Calculated properties

Compound  Space group  Functional  Remark  Result  observed
ordered Na$_{0.5}$Li$_{1.5}$PtBi  Amm2, No. 38  DFT (r2SCAN)  -  formation energy -0.49 eV atom⁻¹  -
Ba2 S5 Y2  C2/m, No. 12  DFT-PBE  -  crystallographic density D$_{x}$ 3.83 g/cc; energy relative to competing phases 85 meV/atom; cohesive energy (E$_{coh}$) 5.14 eV atom⁻¹  -
Cr1 F6 Rb2 Zn1  P4/mmm, No. 123  DFT-PBEsol  the magnetic order is undecided  largest local moment 3.16 μB; magnetic polarization J 0.33 T; magnitude of the spin polarization at the Fermi level 98 %; energy of the lowest non-ferromagnetic order relative to the ferromagnetic state 0.0 meV per magnetic atom  -
Gd2MgTe4  Imma  DFT (r2SCAN)  -  mean atomic volume 33.0 Å³ per atom  -
CaNiSi2O6  C2/c  DFT-PBE  -  mean atomic volume 11.3 Å³ per atom  volume = 10.88 Å³/atom (diffraction)
BaLa2O4  Cmcm  DFT (r2SCAN)  -  crystallographic density D$_{x}$ 6.18 g/cc; energy relative to competing phases 39 meV/atom; cohesive energy (E$_{coh}$) 6.43 eV atom⁻¹  -
La2IrAu  Pmc21  DFT (r2SCAN)  -  formation energy -0.89 eV atom⁻¹  -
Ga2 S4 Sr1  Fddd, No. 70  HSE06, on r2SCAN's cells  -  HSE06 band gap volume deformation potential 0.42 eV; HSE06 band gap pressure coefficient -10 meV per GPa  -
SOCl$_{2}$·H$_{2}$O  P2$_{1}$, No. 4  r2SCAN+D4  -  mean atomic volume 17.5 Å³ per atom  -
Br6 Ca2 Cs1 Tl1  Fm-3m, No. 225  HSEsol  -  magnetic moment per atom 0.00 Bohr magnetons per atom  -
Ca3 Fe2 O6  I4/mmm, No. 139  r2SCAN+U  -  mean atomic volume 12.5 Å³ per atom  -
Co1 La1 O3  Pnma, No. 62  r2SCAN+U  -  largest local moment 2.30 μB; magnitude of the spin polarization at the Fermi level 100 %  -
MgCdSn  F-43m  r2SCANh  -  mean atomic volume 25.8 Å³ per atom  -
K2PdO2  Immm  r2SCAN+rVV10  -  magnetic moment per atom 0.00 Bohr magnetons per atom  -
Ba3 Cl1 Lu1 S4  I4/mcm, No. 140  DFT (r2SCAN)  -  crystallographic density D$_{x}$ 4.74 g/cc; energy relative to competing phases 78 meV/atom; cohesive energy (E$_{coh}$) 5.06 eV atom⁻¹  -
Cl2 F4 Ir1  P-1, No. 2  DFT (r2SCAN)  -  calculated electronic band gap 0.71 eV  -